Calculated properties

## rhombohedral ordered SnSe0.5S1.5 (space group R-3m)
HSE06 results
volume per atom: 24 Å³ per atom

## Sc4RuCo (space group I422)
HSE06 results
volume per atom: 19 Å³ per atom

## rhombohedral MoS2
r2SCAN+D3(BJ) results
volume per atom: 18 Å³ per atom
measured: volume 17.61 Å³/atom (diffraction)

## Y2O2ClI (space group P4mm)
PBEsol results
volume per atom: 20 Å³ per atom

## L12 Fe3Ga, biaxial ε∥ = -2%, (001) plane
HSE03 results
volume per atom: 13 Å³ per atom
measured: unstrained Fe3Ga (Pm-3m): volume 12.67 Å³/atom (diffraction)

## ScZnIn (space group F-43m)
HSE12s results
volume per atom: 22 Å³ per atom

## monoclinic AgTl2TaO4 (space group Cm)
SevenNet-l3i5 (machine-learned potential) results
volume per atom: 20 Å³ per atom

## LiNbO3-type ZnSnO3 (space group R3c)
B1WC results
volume per atom: 11 Å³ per atom

## orthorhombic NaLi5TePo2 (space group Imm2)
optB88-vdW results
remark: doubtful: the cell isn't fully relaxed
volume per atom: 26 Å³ per atom

## Ca2SbI (space group R-3m)
LDA results
volume per atom: 32 Å³ per atom

## trigonal AlAsSiSe (space group P3m1), ε_[11-20] = +1%, uniaxial
optB88-vdW results
volume per atom: 25 Å³ per atom

## Mg2ScPd2 (space group C2/m), +1.6% uniaxial strain along [001]
r²SCAN results
volume per atom: 18 Å³ per atom

## trigonal HfZrPtSe6 (space group P3m1), biaxial ε∥ = +0.5%, (0001) plane
optPBE-vdW results
volume per atom: 25 Å³ per atom

## Ruddlesden-Popper Ba2SnO4
PET-OMAD-S (machine-learned potential) results
volume per atom: 16 Å³ per atom
measured: volume 16.17 Å³/atom (diffraction)

## Ti3InN (space group Pm-3m), +1% biaxial strain in the (001) plane
PBEsol results
volume per atom: 14 Å³ per atom

## hexagonal BaGaSi (space group P-6m2)
optB88-vdW results
volume per atom: 27 Å³ per atom